Within PBEsol, As1 Ga1 In1 N1 (space group No. 24) is found to have an a-axis length of 5.206 angstrom, a b of 5.410 angstrom, a cell length c of 10.44 angstrom, a mass density of 6.176 g/cc and a mean NN distance of 2.160 angstrom.

Within PBE, Al1 La2 O6 Ru1 (space group No. 87) (-2.4% uniaxial strain along [001]) is found to have an a-axis length of 5.535 angstrom, a cell length c of 7.692 angstrom, a mass density of 7.072 g/cc, a mean NN distance of 2.020 angstrom, a minimum first-shell distance around La of 2.476 angstrom and a distance from lanthanum to the furthest atom in its first coordination sphere of 2.769 angstrom.

Within PBEsol, Al1 Ce1 Sn1 (space group No. 109) (-0.8% biaxial strain in the (001) plane) is found to have an a-axis length of 4.318 angstrom, a cell length c of 15.85 angstrom, a mass density of 6.423 g/cc, a mean NN distance of 2.813 angstrom, a minimum first-shell distance around Ce of 3.312 angstrom and a distance from cerium to the furthest atom in its first coordination sphere of 3.441 angstrom.

Nb1 O8 Ta1 Y2 (space group No. 5) (+3% uniaxial strain along [010]) was studied in r2SCAN, where its a-axis length equals 6.994 angstrom, its b equals 11.31 angstrom, its cell length c equals 5.044 angstrom, its mass density equals 6.405 g/cc, its mean NN distance equals 1.956 angstrom and its minimum first-shell distance around Ta equals 1.870 angstrom.

Bi1 K1 O6 Zr2 (space group No. 12) (+1.5% biaxial strain in the (010) plane) was studied in PBE, where its a-axis length equals 12.07 angstrom, its b equals 5.735 angstrom, its cell length c equals 6.030 angstrom, its mass density equals 4.580 g/cc, its mean NN distance equals 2.124 angstrom and its minimum first-shell distance around O equals 1.918 angstrom.

orthorhombic tridymite (silicon(IV) oxide) (space group No. 20) (+1.6% uniaxial strain along [100]) was studied in PBE, where its a-axis length equals 5.123 angstrom, its b equals 8.904 angstrom, its mass density equals 2.075 g/cc, its mean NN distance equals 1.620 angstrom, its minimum first-shell distance around O equals 1.615 angstrom and its distance from oxygen to the furthest atom in its first coordination sphere equals 1.626 angstrom. When SiO2 (C2221) is measured, a = 5.034, b = 8.755, c = 8.212 Å (diffraction, on the paper's own axes). When unstrained SiO2 (α-tridymite, C2221) is measured, the density is 2.26 g/cm³.

Li1 S2 Sb1 (space group No. 15) (+0.8% uniaxial strain along [010]) was studied in PBEsol, where its a-axis length equals 7.583 angstrom, its b equals 7.668 angstrom, its cell length c equals 6.642 angstrom, its mass density equals 4.033 g/cc, its mean NN distance equals 2.595 angstrom and its ⟨ε_⊥⟩ equals -0.127 %. Experiment gives Li1 S2 Sb1 (C2/c) a = 8.021, b = 7.924, c = 6.699 Å (293 K, powder X-ray diffraction, on the paper's own axes).

Cd2 Hg1 Te3 (space group No. 119) was studied in PBEsol, where its a-axis length equals 4.602 angstrom, its cell length c equals 19.48 angstrom, its mass density equals 6.505 g/cc and its mean NN distance equals 2.814 angstrom.

Within PBEsol, Ba3P6N8O6 (space group P-3) is found to have an a-axis length of 7.409 angstrom, a cell length c of 6.318 angstrom, a mass density of 4.456 g/cc, a mean NN distance of 1.732 angstrom, a minimum first-shell distance around P of 1.537 angstrom and a distance from phosphorus to the furthest atom in its first coordination sphere of 1.730 angstrom. When Ba3P6N8O6 (P-3) is measured, a = 7.402, c = 6.314 Å (297 K, diffraction).

Si5 Sn1 (space group No. 11) (-1% biaxial strain in the (001) plane) was studied in r2SCAN, where its a-axis length equals 5.568 angstrom, its b equals 3.931 angstrom, its cell length c equals 12.00 angstrom, its mass density equals 3.276 g/cc, its mean NN distance equals 2.377 angstrom and its minimum first-shell distance around Si equals 2.336 angstrom.

Within PBE, hexagonal dilithium peroxide is found to have an a-axis length of 3.159 angstrom, a cell length c of 7.679 angstrom, a mass density of 2.296 g/cc, a mean NN distance of 1.808 angstrom, a minimum first-shell distance around O of 1.549 angstrom and a distance from oxygen to the furthest atom in its first coordination sphere of 1.549 angstrom. When it is measured, a = 3.164, c = 7.724 Å (diffraction) and the density is 2.3 g/cm³.

Within r2SCAN, an ultrathin sheet of Hf2 S4 Se2 Zr1 is found to have an a-axis length of 3.702 angstrom, a b of 19.20 angstrom, a mean NN distance of 2.570 angstrom, a separation of the outermost nuclei along the surface normal of 3.160 angstrom, a minimum first-shell distance around S of 2.536 angstrom and a distance from sulfur to the furthest atom in its first coordination sphere of 2.570 angstrom.